{"compound": "ordered GeTe0.75Se0.25", "space_group": "No. 160", "method": "DFT-HSE06", "calculated least direct gap [eV]": 0.48, "calculated band gap with spin-orbit coupling [eV]": 0.42, "calculated least direct gap with spin-orbit coupling [eV]": 0.45}
{"compound": "F2HgRb", "space_group": "No. 6", "method": "DFT-r2SCAN", "calculated least direct gap [eV]": 3.20, "calculated band gap with spin-orbit coupling [eV]": 2.45}
{"compound": "La3N3O2Si", "space_group": "No. 42", "method": "DFT-HSE06", "calculated least direct gap [eV]": 2.51, "calculated band gap with spin-orbit coupling [eV]": 2.45}
{"compound": "F6LuU", "space_group": "No. 225", "method": "DFT-HSE06", "calculated least direct gap [eV]": 2.20}
{"compound": "Ba3FeO6Rh", "space_group": "No. 167", "method": "DFT-HSE06", "calculated least direct gap [eV]": 3.00}
{"compound": "Se4Sn2Sr", "space_group": "No. 23", "method": "DFT-HSE06", "calculated least direct gap [eV]": 1.83, "calculated band gap with spin-orbit coupling [eV]": 1.39, "calculated least direct gap with spin-orbit coupling [eV]": 1.76}
{"compound": "AsFO2Pb", "space_group": "No. 63", "method": "DFT-r2SCAN", "calculated least direct gap [eV]": 2.66, "calculated band gap with spin-orbit coupling [eV]": 2.40}
{"compound": "CoMg4O5", "space_group": "No. 2", "method": "r2SCAN+U", "calculated least direct gap [eV]": 3.43}
{"compound": "Sr2P7Br", "space_group": "P213", "method": "DFT-HSE06", "calculated least direct gap [eV]": 2.86, "calculated band gap with spin-orbit coupling [eV]": 2.83}
{"compound": "CoHPO3·H2O", "space_group": "No. 29", "method": "DFT-HSE06", "calculated least direct gap [eV]": 4.65}
{"compound": "NbO6Sr2Tl", "space_group": "No. 14", "method": "DFT-HSE06", "calculated least direct gap [eV]": 3.88, "calculated band gap with spin-orbit coupling [eV]": 3.50, "calculated least direct gap with spin-orbit coupling [eV]": 3.88}
{"compound": "C10H6O2N2F6", "space_group": "P-1", "method": "DFT-HSE06", "calculated least direct gap [eV]": 4.18, "calculated band gap with spin-orbit coupling [eV]": 4.03}
{"compound": "CaO3Se", "space_group": "No. 62", "method": "DFT-HSE06", "calculated least direct gap [eV]": 5.84, "calculated band gap with spin-orbit coupling [eV]": 5.64}
{"compound": "La2Ag2Ti3O10", "space_group": "I4/mmm", "method": "DFT-r2SCAN", "calculated least direct gap [eV]": 2.52}
{"compound": "Ag3InCl2F6", "space_group": "C2/m", "method": "DFT-HSE06", "calculated least direct gap [eV]": 0.67}
{"compound": "C4H6N6O", "space_group": "No. 9", "method": "DFT-HSE06", "calculated least direct gap [eV]": 5.38, "calculated band gap with spin-orbit coupling [eV]": 5.38}
{"compound": "Cl6CoIrK", "space_group": "No. 5", "method": "DFT-HSE06", "calculated least direct gap [eV]": 3.56, "calculated band gap with spin-orbit coupling [eV]": 3.32}
{"compound": "C11H6Li2N6O", "space_group": "No. 46", "method": "DFT-HSE06", "calculated least direct gap [eV]": 4.08, "calculated band gap with spin-orbit coupling [eV]": 4.06}
{"compound": "InRh5S8", "space_group": "No. 216", "method": "DFT-HSE06", "calculated least direct gap [eV]": 0.85}
{"compound": "RhSF", "space_group": "P3m1", "method": "DFT-HSE06", "calculated least direct gap [eV]": 3.01, "calculated band gap with spin-orbit coupling [eV]": 1.98}
{"compound": "CsMnP", "space_group": "P4/nmm", "method": "r2SCAN+rVV10", "calculated least direct gap [eV]": 0.89}
{"compound": "CdTe", "space_group": "No. 181", "method": "GW (G0W0 from r2SCAN)", "calculated least direct gap [eV]": 1.20, "quasiparticle weight at valence top": 0.77, "quasiparticle weight at conduction bottom": 0.79, "calculated band gap with spin-orbit coupling [eV]": 0.95, "calculated least direct gap with spin-orbit coupling [eV]": 1.04, "measured": "CdTe (F-43m): band gap = 1.51 eV (single crystal, 300 K, optical absorption); CdTe (β, F-43m): band gap = 1.44 eV (300 K)"}
{"compound": "Br2NdO2Pr", "space_group": "No. 99", "method": "r2SCAN+rVV10", "remark": "4f levels left out", "calculated least direct gap [eV]": 4.83}
{"compound": "CsClO4", "space_group": "Pnma", "method": "DFT-r2SCAN", "calculated least direct gap [eV]": 6.60}